Computed values

formula; symmetry; system; method; cell volume per atom [A^3/atom]; experiment
IrSiTh; P6₃/mmc, No. 194; -; r2SCAN; 20.8; -
Cs₃NiO₆; P1̄, No. 2; -; r2SCAN+U; 22.7; -
O₄TaTi; Cmmm, No. 65; -; r2SCAN; 11.2; -
permanganate of potash; Pnma, No. 62; spin-restricted; r2SCAN; 15.4; KMnO4 (Pnma): volume = 16.20 Å³/atom (diffraction)
CoCrLa₂O₆; Fm3̄m, No. 225; -; r2SCAN; 11.2; -
KO₂Ru; C2/m, No. 12; -; r2SCAN+rVV10; 12.5; -
MnAuIn; F-43m; -; r2SCAN; 21.4; -
Au₃V; Pm3̄m, No. 221; -; PBE; 17.5; -
Pb3O2(TeO3); Cmc21; -; PBE; 23.2; -
Sr2Sc2B2O5(BO3)2; P-1; -; r2SCAN; 11.6; volume = 11.60 Å³/atom (diffraction)
Cu₂Mg₂SiZn; Cmcm, No. 63; -; r2SCAN; 14.5; -
B₂CoV₂; Cmmm, No. 65; -; PBE; 9.5; -